Computed values

At the PBEsol level, indium on the lead site (In<sub>Pb</sub>) in Li<sub>3</sub>Pb (#225) (1 in every 8 substituted) shows an a-axis length of 6.602 angstrom, an average distance from the dopant site to its 8 nearest neighbors of 2.884 angstrom and a relative variation of the volume per atom of -0.141 %.
At the RPBE level, the h-magnesium monoxide (10-10) surface (#194) (film thickness 9.1 Å) shows an electron affinity (EA) of 1.98 eV. Experimentally, MgO (Fm-3m) has an electron affinity of 1 eV.
At the PBE+D3 level, lead on the gallium site (Pb<sub>Ga</sub>) in a sheet of ordered Al<sub>0.5</sub>Ga<sub>0.5</sub>Cl<sub>3</sub> (1 in every 4 substituted) shows a net spin magnetization integrated over the cell of 1 μB and a max. atomic spin moment m<sub>s</sub> of 0.215 μB.
At the PBEsol level, the alpha-elemental tantalum (110) surface (film thickness 9.3 Å) shows a DOS within ~0.2 eV of E<sub>F</sub> of 1.285 states/eV per atom.
According to PBEsol, the (11-20) surface of alpha-GeTe (R3m) (10.4 Å film) has an average nearest-neighbor distance of 2.720 angstrom, a slab thickness d between the centres of the outermost atoms of 8.232 angstrom and a minimum atomic pair distance r<sub>min</sub> of 2.632 angstrom.
According to PBEsol, La<sub>2</sub>Zn (#140) has a Debye temperature from elastic wave velocities of 191.0 K.
At the PBEsol level, the (11-20) surface of GeSb2Se4 (R-3m) (3.8 Å film) shows an average nearest-neighbor distance of 2.510 angstrom, a slab thickness d between the centres of the outermost atoms of 2.628 angstrom and a minimum atomic pair distance r<sub>min</sub> of 2.417 angstrom.
According to PBEsol, silver on the iron site (Ag<sub>Fe</sub>) (next to 4 Fe, 4 Ni and 4 Pt) in Fe<sub>5</sub>Co<sub>2</sub>Pt<sub>2</sub>Ni (#123) (with 20% silver) has a DOS within ~0.4 eV of E<sub>F</sub> of 0.809 states/eV per atom, a spin polarisation near the Fermi level of -45.84 %, a net spin magnetization integrated over the cell of 15.48 μB and a max. atomic spin moment m<sub>s</sub> of 2.786 μB.
According to PET-OMat-S (machine-learned potential), TaNbCN (#160) has a volume of 11.2 Å^3/atom.
According to PBE, the neutral oxygen vacancy (V<sub>O</sub>) (site 1 of 2) in GaAlO<sub>3</sub> (#155) (supercell size: 40 atoms) has a computed widest band gap in the vicinity of the Fermi level of 2.274 eV and a computed E<sub>gap</sub> (HOMO-LUMO) of 2.274 eV. Experiment gives GaAlO3 (alloy, R-3c) a band gap of 6.45 eV (film, XPS energy-loss onset).
At the PBEsol+D3(BJ) level, PbHgSeTe (#186) shows a volume of 33.3 Å^3/atom.
According to PBEsol, the PdNiInSb (100) surface (#31) (film thickness 5.5 Å) has a DOS within ~0.2 eV of E<sub>F</sub> of 0.553 states/eV per atom.